Computed values

Zn₂In₃ (#127) | DFT (PBEsol) | density of states within about 0.2 eV of the Fermi level 0.410 states/eV per atom
Sc₄Ru₃Ga (101̄0) (#166), 6.5 Å thick film | r2SCAN+SOC | density of states within about 0.2 eV of the Fermi level 0.623 states/eV per atom
WTi₂O₆ (101̄0) (#162), 17.2 Å thick film | hybrid DFT (HSE06) | density of states within about 0.2 eV of the Fermi level 0.108 states/eV per atom | spin polarisation near the Fermi level 99.78 % | largest spin moment on one atom 0.687 μB
ThPt₂B₂C (100) (#139), 5.7 Å thick film | DFT (PBEsol) | density of states within about 0.2 eV of the Fermi level 0.591 states/eV per atom
NbAu₂ (101̄0) (#191), 12.0 Å thick film | HSEsol+SOC | density of states within about 0.2 eV of the Fermi level 0.562 states/eV per atom
SrRuGa (101) (#129), 15.1 Å thick film | DFT (LDA) | density of states within about 0.2 eV of the Fermi level 0.618 states/eV per atom
Sn₃Ge₄C (112̄0) (#156), 6.1 Å thick film | DFT (r2SCAN) (remark: doubtful) | density of states within about 0.2 eV of the Fermi level 0.223 states/eV per atom
TiIrAu (100) (#12), 8.7 Å thick film | optB88-vdW | density of states within about 0.2 eV of the Fermi level 1.031 states/eV per atom
dysprosium monosulfide (DyS), (110) film, thickness ≈ 8 Å | DFT (PBEsol) (remark: not the ground state) | density of states within about 0.2 eV of the Fermi level 3.120 states/eV per atom | spin polarisation near the Fermi level -88.76 % | largest spin moment on one atom 4.561 μB
tetratantalum hafnium pentacarbide (HfTa₄C₅) (#87), (110) surface plane, 10.0 Å thick film | SCAN+rVV10 | density of states within about 0.2 eV of the Fermi level 0.335 states/eV per atom
HfAuIn (001) (#63), 8.4 Å thick film | optB86b-vdW | density of states within about 0.2 eV of the Fermi level 0.608 states/eV per atom
Fe₄CoAl₂ (0001) (#166), 5.8 Å thick film | PBEsol+SOC | density of states within about 0.2 eV of the Fermi level 0.899 states/eV per atom | largest spin moment on one atom 2.591 μB | largest orbital moment on one atom, in size 0.053 μB
ScCo4Sn2Ge4 (I-42m), (100) surface, 9.7 Å film | DFT (PBEsol) | density of states within about 0.2 eV of the Fermi level 0.663 states/eV per atom
Ti3SiC, (001) film, about 12 Å thick (on the ordered crystal's own axes), with Hf for the outermost Ti | DFT (r2SCAN) | density of states within about 0.2 eV of the Fermi level 0.686 states/eV per atom
Co₄Cu (101) (#87), 8.9 Å thick film | r2SCAN+rVV10 | density of states within about 0.2 eV of the Fermi level 0.726 states/eV per atom | spin polarisation near the Fermi level -66.60 % | largest spin moment on one atom 2.091 μB
Nb₃N₂ (101̄1) (#167), 6.5 Å thick film | hybrid DFT (HSE06) | density of states within about 0.2 eV of the Fermi level 0.407 states/eV per atom
Sc6NiZn5 (Cmmm), (010) surface, 20.8 Å film | r2SCAN+rVV10 | density of states within about 0.2 eV of the Fermi level 0.696 states/eV per atom
BaPtSi3 (I4mm), (100) surface, 11.0 Å film | HISS | density of states within about 0.2 eV of the Fermi level 0.353 states/eV per atom
RuCo₅Al₆ (010) (#65), 6.0 Å thick film | hybrid DFT (HSE06) | density of states within about 0.2 eV of the Fermi level 0.375 states/eV per atom
TaCo₂B₄ (001) (#71), 6.2 Å thick film | DFT (r2SCAN) | density of states within about 0.2 eV of the Fermi level 0.646 states/eV per atom
FePd₃ (#166) | DFT (PBEsol) | density of states within about 0.2 eV of the Fermi level 0.982 states/eV per atom | mean Fermi velocity 3.645 10⁵ m/s | spin polarisation near the Fermi level -23.93 % | largest spin moment on one atom 3.032 μB; vs experiment: FePd3 (ordered AuCu3 type, Pm-3m): ordered moment = 2.73 μB (for Fe)
Mg₂PdAu₆ (010) (#12), 7.9 Å thick film | DFT (r2SCAN) (remark: doubtful) | density of states within about 0.2 eV of the Fermi level 0.320 states/eV per atom
Sc₄GaC₂Sb (#187) | DFT (LDA) | density of states within about 0.2 eV of the Fermi level 0.378 states/eV per atom
VPd₂, (100) film, thickness of about 12 Å, with substitution of the outermost Pd by Cu | DFT (r2SCAN) | density of states within about 0.2 eV of the Fermi level 0.771 states/eV per atom